* Zr3RuZn2 (#164): MACE-MPA-0 (machine-learned potential) VRH shear modulus G 42.00 GPa, Young's modulus (Voigt–Reuss–Hill average) 113.9 GPa, elastic tensor component C11 197.3 GPa, elastic tensor component C12 108.7 GPa, elastic tensor component C13 91.15 GPa, elastic tensor component C33 207.1 GPa
* Sc9ZrIn2 (#123): PET-OMAD-S (machine-learned potential) VRH shear modulus G 35.86 GPa, Young's modulus (Voigt–Reuss–Hill average) 88.34 GPa, elastic tensor component C11 83.45 GPa, elastic tensor component C12 46.53 GPa, elastic tensor component C13 36.90 GPa, elastic tensor component C33 86.63 GPa
* BaAs2Te2Se6 (#2): PET-OMat-S (machine-learned potential) VRH shear modulus G 5.46 GPa, Young's modulus (Voigt–Reuss–Hill average) 14.43 GPa, Poisson's ratio ν_H in the Hill approximation 0.322, longitudinal wave speed c_L in a polycrystal 2.122 km s⁻¹, polycrystalline shear wave velocity 1.089 km s⁻¹, Θ_D (elastic) 112.8 K
* Zr4Cu4SiGe3As4 (#121): PET-OMat-S (machine-learned potential) VRH shear modulus G 65.84 GPa, Young's modulus (Voigt–Reuss–Hill average) 166.5 GPa, highest Γ-point phonon frequency of the simulation cell 275.1 1/cm, ΔH_mix relative to ZrCuGeAs (P4/nmm) and ZrCuSiAs (P4/nmm) 3.120 meV per atom, Poisson's ratio ν_H in the Hill approximation 0.264, longitudinal wave speed c_L in a polycrystal 5.322 km s⁻¹
* SrAgCu2 (R3m): PET-MAD-S 1.6 (machine-learned potential) VRH shear modulus G 24.15 GPa, Young's modulus (Voigt–Reuss–Hill average) 62.80 GPa, elastic tensor component C11 106.2 GPa, elastic tensor component C12 41.29 GPa, elastic tensor component C13 25.06 GPa, elastic tensor component C33 83.37 GPa
* Ti5C2N3 (Immm): PET-MAD-S 1.6 (machine-learned potential) VRH shear modulus G 169.1 GPa, Young's modulus (Voigt–Reuss–Hill average) 416.5 GPa, Poisson's ratio ν_H in the Hill approximation 0.231, longitudinal wave speed c_L in a polycrystal 9.682 km s⁻¹, polycrystalline shear wave velocity 5.724 km s⁻¹, Θ_D (elastic) 881.5 K; vs lab value: Ti5C2N3 (alloy, Fm-3m): Young's modulus = 459 GPa (298 K, sound velocity), Poisson's ratio = 0.212 (298 K, sound velocity); TiC0.40N0.60 (alloy, Fm-3m): shear modulus = 199 GPa (296 K, surface Brillouin scattering)
* Hf3Ru2Pd (P4/mmm): PET-OMAD-S (machine-learned potential) VRH shear modulus G 66.40 GPa, Young's modulus (Voigt–Reuss–Hill average) 177.0 GPa, elastic tensor component C11 289.8 GPa, elastic tensor component C12 101.4 GPa, elastic tensor component C13 142.8 GPa, elastic tensor component C33 235.3 GPa
* KInSbH (#160): DFT-PBEsol VRH shear modulus G 12.34 GPa, Young's modulus (Voigt–Reuss–Hill average) 31.40 GPa, elastic tensor component C11 54.69 GPa, elastic tensor component C12 20.14 GPa, elastic tensor component C13 8.83 GPa
* YScSe2 (#8): MACE-MPA-0 (machine-learned potential) VRH shear modulus G 46.79 GPa, Young's modulus (Voigt–Reuss–Hill average) 117.7 GPa, elastic tensor component C11 125.0 GPa, elastic tensor component C12 43.46 GPa, elastic tensor component C13 63.16 GPa, elastic tensor component C33 147.3 GPa
* Ag3Cu2Al2 (R3m): EAM (force field) VRH shear modulus G 37.37 GPa, Young's modulus (Voigt–Reuss–Hill average) 101.6 GPa, elastic tensor component C11 179.9 GPa, elastic tensor component C12 95.12 GPa, elastic tensor component C13 84.99 GPa, elastic tensor component C33 193.3 GPa
* Cs2MgCrH6 (#164): DFT-PBEsol VRH shear modulus G 11.25 GPa, Young's modulus (Voigt–Reuss–Hill average) 28.30 GPa, elastic tensor component C11 31.33 GPa, elastic tensor component C12 12.67 GPa, elastic tensor component C13 0.91 GPa, elastic tensor component C33 95.32 GPa
* Ba2Pd6CuP (#166): PET-OMat-S (machine-learned potential) VRH shear modulus G 19.37 GPa, Young's modulus (Voigt–Reuss–Hill average) 53.81 GPa, elastic tensor component C11 113.7 GPa, elastic tensor component C12 64.52 GPa, elastic tensor component C13 66.07 GPa, elastic tensor component C33 108.5 GPa
* Y8RuIrSe6 (#71): PET-MAD-S 1.6 (machine-learned potential) VRH shear modulus G 31.86 GPa, Young's modulus (Voigt–Reuss–Hill average) 81.41 GPa, highest Γ-point phonon frequency of the simulation cell 180.5 1/cm, ΔH_mix relative to Y4IrSe3 (Cmmm) and Y4RuSe3 (Cmmm) 1.996 meV per atom, Poisson's ratio ν_H in the Hill approximation 0.277, longitudinal wave speed c_L in a polycrystal 4.074 km s⁻¹
* TaMnNi6 (P4/mmm): MACE-MPA-0 (machine-learned potential) VRH shear modulus G 97.23 GPa, Young's modulus (Voigt–Reuss–Hill average) 253.8 GPa, elastic tensor component C11 371.9 GPa, elastic tensor component C12 108.3 GPa, elastic tensor component C13 173.7 GPa, elastic tensor component C33 298.8 GPa
* CsCdInP2 (C2/m): MACE-MPA-0+D3(BJ) (machine-learned potential) VRH shear modulus G 8.32 GPa, Young's modulus (Voigt–Reuss–Hill average) 22.86 GPa, Poisson's ratio ν_H in the Hill approximation 0.374, longitudinal wave speed c_L in a polycrystal 2.980 km s⁻¹, polycrystalline shear wave velocity 1.335 km s⁻¹, Θ_D (elastic) 144.2 K
* Sr3Mg3In8 (#71): PET-OMat-S (machine-learned potential) VRH shear modulus G 19.33 GPa, Young's modulus (Voigt–Reuss–Hill average) 48.89 GPa, Poisson's ratio ν_H in the Hill approximation 0.265
* Tl2AlGaSe4 (#121): r2SCAN+rVV10 VRH shear modulus G 17.29 GPa, Young's modulus (Voigt–Reuss–Hill average) 44.50 GPa, highest Γ-point phonon frequency of the simulation cell 373.2 1/cm, Poisson's ratio ν_H in the Hill approximation 0.287, longitudinal wave speed c_L in a polycrystal 2.967 km s⁻¹, polycrystalline shear wave velocity 1.622 km s⁻¹
* Zr3Fe (P4/mmm): EAM (force field) VRH shear modulus G 37.47 GPa, Young's modulus (Voigt–Reuss–Hill average) 101.3 GPa, elastic tensor component C11 151.2 GPa, elastic tensor component C12 87.11 GPa, elastic tensor component C13 107.0 GPa, elastic tensor component C33 123.5 GPa
* Zr2TaGe2 (P4/mbm): PET-OMAD-S (machine-learned potential) VRH shear modulus G 75.46 GPa, Young's modulus (Voigt–Reuss–Hill average) 191.9 GPa, elastic tensor component C11 246.3 GPa, elastic tensor component C12 99.19 GPa, elastic tensor component C13 100.2 GPa, elastic tensor component C33 182.2 GPa
* Ta4VGe3 (#140): PET-OMAD-S (machine-learned potential) VRH shear modulus G 100.3 GPa, Young's modulus (Voigt–Reuss–Hill average) 257.0 GPa, elastic tensor component C11 352.1 GPa, elastic tensor component C12 150.5 GPa, elastic tensor component C13 107.8 GPa, elastic tensor component C33 333.2 GPa
* Sn3SiGe2N8 (#8): SevenNet-l3i5+D3(BJ) (machine-learned potential) VRH shear modulus G 102.9 GPa, Young's modulus (Voigt–Reuss–Hill average) 264.1 GPa, highest Γ-point phonon frequency of the simulation cell 797.0 1/cm, ΔH_mix relative to Sn3Ge3N8 (Imm2) and Sn3Si3N8 (Imm2) -10.17 meV per atom, Poisson's ratio ν_H in the Hill approximation 0.283, calculated Vickers hardness (empirical relation) 15.54 GPa
* AuZn4Ga (#123): PET-OMat-S (machine-learned potential) VRH shear modulus G 18.25 GPa, Young's modulus (Voigt–Reuss–Hill average) 50.79 GPa, elastic tensor component C11 80.75 GPa, elastic tensor component C12 77.13 GPa, elastic tensor component C13 49.44 GPa, elastic tensor component C33 221.1 GPa
* InGaB4As6 (#8): DFT-PBEsol (remark: doubtful: it relaxed to a cell whose proportions differ from the given one's by over 8%) VRH shear modulus G 73.41 GPa, Young's modulus (Voigt–Reuss–Hill average) 178.2 GPa, highest Γ-point phonon frequency of the simulation cell 632.0 1/cm, ΔH_mix relative to GaB2As3 (Imm2) and InB2As3 (Imm2) 9.426 meV per atom, Poisson's ratio ν_H in the Hill approximation 0.214, calculated Vickers hardness (empirical relation) 11.09 GPa
* BaS (#216): AM05 VRH shear modulus G 4.25 GPa, Young's modulus (Voigt–Reuss–Hill average) 12.19 GPa, elastic tensor component C11 32.71 GPa, elastic tensor component C12 29.17 GPa, elastic tensor component C44 7.54 GPa, Poisson's ratio ν_H in the Hill approximation 0.433
* FeCo4Pd5PtCu (#6): EAM (force field) VRH shear modulus G 58.85 GPa, Young's modulus (Voigt–Reuss–Hill average) 159.9 GPa, highest Γ-point phonon frequency of the simulation cell 256.6 1/cm, ΔH_mix relative to FeCo4Pt6Cu (Pmm2) and FeCo4Pd6Cu (Pmm2) 1.046 meV per atom, Poisson's ratio ν_H in the Hill approximation 0.358, longitudinal wave speed c_L in a polycrystal 4.838 km s⁻¹
* Cd5HgS3Se3 (#8): Stillinger-Weber (force field) VRH shear modulus G 33.07 GPa, Young's modulus (Voigt–Reuss–Hill average) 83.33 GPa, highest Γ-point phonon frequency of the simulation cell 357.8 1/cm, ΔH_mix relative to Hg2SSe (R3m) and Cd2SSe (R3m) -1.553 meV per atom, Poisson's ratio ν_H in the Hill approximation 0.260, longitudinal wave speed c_L in a polycrystal 4.204 km s⁻¹
* Y3PbC (#221): PET-MAD-S 1.6 (machine-learned potential) VRH shear modulus G 58.17 GPa, Young's modulus (Voigt–Reuss–Hill average) 140.7 GPa, elastic tensor component C11 164.3 GPa, elastic tensor component C12 39.04 GPa, elastic tensor component C44 55.36 GPa, Poisson's ratio ν_H in the Hill approximation 0.210
* Nb5Mo (#65): PET-OMAD-S (machine-learned potential) VRH shear modulus G 32.25 GPa, Young's modulus (Voigt–Reuss–Hill average) 90.73 GPa, Poisson's ratio ν_H in the Hill approximation 0.407, longitudinal wave speed c_L in a polycrystal 4.757 km s⁻¹, polycrystalline shear wave velocity 1.887 km s⁻¹, Θ_D (elastic) 246.9 K
* Pb5S3Se2 (C2/m): PET-OMat-S (machine-learned potential) VRH shear modulus G 24.68 GPa, Young's modulus (Voigt–Reuss–Hill average) 63.37 GPa, Poisson's ratio ν_H in the Hill approximation 0.284, longitudinal wave speed c_L in a polycrystal 3.282 km s⁻¹, polycrystalline shear wave velocity 1.804 km s⁻¹, Θ_D (elastic) 196.6 K
* Ti4Au4Al3Tl (#215): DFT-HSE06 VRH shear modulus G 56.46 GPa, Young's modulus (Voigt–Reuss–Hill average) 147.8 GPa, ΔH_mix relative to TiAuAl (F-43m) and TiAuTl (F-43m) 0.638 meV per atom, Poisson's ratio ν_H in the Hill approximation 0.309, longitudinal wave speed c_L in a polycrystal 4.727 km s⁻¹, polycrystalline shear wave velocity 2.484 km s⁻¹
* Ti5Sb (#65): PET-MAD-S 1.6 (machine-learned potential) VRH shear modulus G 39.88 GPa, Young's modulus (Voigt–Reuss–Hill average) 106.2 GPa, Poisson's ratio ν_H in the Hill approximation 0.332, longitudinal wave speed c_L in a polycrystal 5.311 km s⁻¹, polycrystalline shear wave velocity 2.664 km s⁻¹, Θ_D (elastic) 340.8 K
* ordered KI0.5Br1.5 (#12): MACE-MPA-0 (machine-learned potential) VRH shear modulus G 1.77 GPa, Young's modulus (Voigt–Reuss–Hill average) 5.01 GPa, highest Γ-point phonon frequency of the simulation cell 194.0 1/cm, ΔH_mix relative to KBr2 (C2/m) and KI2 (C2/m) -49.96 meV per atom, Poisson's ratio ν_H in the Hill approximation 0.419, longitudinal wave speed c_L in a polycrystal 2.168 km s⁻¹